Calculated properties

Calculations on trigonal MnNbAs2 (P-3m1, No. 164) with GGA-PBE (remark: doubtful: it relaxed to a cell whose proportions differ from the given one's by over 8%) yield a volume of 17.6 Å³ per atom.
Calculations on tetragonal lanthanum oxychloride (P4/nmm, No. 129) (+1.5% biaxial strain in the (100) plane) with PET-OMAD-S (machine-learned potential) yield a volume of 20.1 Å³ per atom. Measurements on unstrained LaOCl (P4/nmm) find a volume of 19.47 Å³/atom (293 K, diffraction).
Calculations on tetragonal AuMnSb (I-4m2, No. 119) with r²SCAN yield a volume of 22.0 Å³ per atom. In experiments on AuMnSb (F-43m), the volume is 21.58 Å³/atom (diffraction).
With rSCAN, we obtain for cubic perovskite STO (at 20 GPa) a volume of 11.0 Å³ per atom. In experiments on SrTiO3 (Pm-3m) at ambient pressure, the volume is 11.91 Å³/atom (diffraction).
With optB88-vdW, we obtain for rhombohedral InSbSTe2 (R3m, No. 160) a volume of 30.5 Å³ per atom.
Calculations on TiMoRh3Co3 (P4mm) (-0.8% biaxial strain in the (001) plane) with PET-OMat-S (machine-learned potential) yield a volume of 12.8 Å³ per atom.
Calculations on monoclinic ordered In0.4Ga0.2Al0.4Sb (Cm, No. 8) with vdW-DF2 yield a volume of 36.0 Å³ per atom.
With GFN1-xTB (tight binding), we obtain for rhombohedral ordered Ge0.25Si0.75 (R3m, No. 160) a volume of 22.5 Å³ per atom.
With GGA-PBEsol, we obtain for trigonal Hg3STe2 (P3m1, No. 156) a volume of 31.5 Å³ per atom.
Calculations on KLiH2O2 (P-4m2) with GGA-PBEsol yield a volume of 11.3 Å³ per atom.
Calculations on orthorhombic Gd2Eu3Al5 (Pmmn, No. 59) with PBE+U yield a volume of 26.6 Å³ per atom.
Calculations on rhombohedral Ga2InN3 (R3, No. 146) with r²SCAN yield a volume of 12.8 Å³ per atom.
With PET-MAD-S 1.6 (machine-learned potential), we obtain for bcc vanadium (at 7.5 GPa) a volume of 12.7 Å³ per atom. Experimentally, V (Im-3m) at ambient pressure has a volume of 13.86 Å³/atom (diffraction).
Calculations on trigonal VSn2S3Se3 (P3m1, No. 156) with PBE+D3(BJ) yield a volume of 22.0 Å³ per atom.
Calculations on Bi2Te3 (R-3m) (-0.75% biaxial strain in the (0001) plane) with GFN1-xTB (tight binding) yield a volume of 30.1 Å³ per atom. As measured, unstrained Bi2Te3 (R-3m) has a volume of 33.87 Å³/atom (diffraction).
Calculations on WS2 (P63/mmc) (+1.5% biaxial strain in the (0001) plane) with SevenNet-l3i5+D3(BJ) (machine-learned potential) yield a volume of 17.9 Å³ per atom. Experimentally, unstrained WS2 (P63/mmc) has a volume of 17.68 Å³/atom (diffraction).
Calculations on orthorhombic ordered Ge0.875Si0.125 (Cmm2, No. 35) (+2% biaxial strain in the (001) plane) with GFN1-xTB (tight binding) yield a volume of 24.6 Å³ per atom.
With r2SCAN+rVV10, we obtain for zincblende Si0.5Ge0.5 (F-43m, No. 216) a volume of 21.2 Å³ per atom.
With GGA-PBEsol, we obtain for trigonal ordered Mg0.25Hg0.75O (P3m1, No. 156) a volume of 15.7 Å³ per atom.
Calculations on trigonal Ta2V3CN4 (P3m1, No. 156) with MACE-MPA-0 (machine-learned potential) yield a volume of 9.8 Å³ per atom.
With GGA-PBE, we obtain for cubic SnZrO3 (Pm-3m, No. 221) a volume of 14.6 Å³ per atom.
Calculations on rhombohedral Bi2FeAlS6 (R3, No. 146) with GGA-PBEsol yield a volume of 21.0 Å³ per atom.
Calculations on rhombohedral In2CTe (R3m, No. 160) with GGA-PBEsol yield a volume of 24.4 Å³ per atom.
Calculations on orthorhombic AlB3N4 (Imm2, No. 44) (at 2 GPa) with MACE-MPA-0+D3(BJ) (machine-learned potential) yield a volume of 9.4 Å³ per atom.
Calculations on hexagonal ordered Ba0.75Ca0.25 (P63/mmc, No. 194) with r²SCAN yield a volume of 59.8 Å³ per atom.
Calculations on half-Heusler TiNiSn (F-43m) (+2.25% biaxial strain in the (001) plane) with DFT-LDA yield a volume of 16.8 Å³ per atom. In the lab, unstrained TiNiSn (F-43m) shows a volume of 17.44 Å³/atom (diffraction).
Calculations on monoclinic ordered CuIn0.5Al0.5O2 (C2/m, No. 12) (+0.5% uniaxial strain along [100]) with GGA-PBEsol yield a volume of 11.8 Å³ per atom.
With PET-MAD-S 1.6 (machine-learned potential), we obtain for cubic Sc3GaC (Pm-3m, No. 221) a volume of 17.7 Å³ per atom.
Calculations on trigonal CuNiSe2 (P3m1, No. 156) (-1% biaxial strain in the (0001) plane) with GGA-PBEsol yield a volume of 17.8 Å³ per atom.
With PBE+D3(BJ), we obtain for orthorhombic silicon diselenide (Ibam, No. 72) a volume of 27.0 Å³ per atom. Experimentally, it has a volume of 28.25 Å³/atom (diffraction).
With GGA-PBE, we obtain for trigonal ordered Hg0.25Zn0.75S0.75Se0.25 (P3m1, No. 156) a volume of 22.5 Å³ per atom.
Calculations on trigonal In5AlN6 (P31m, No. 157) with DFT-LDA yield a volume of 14.1 Å³ per atom.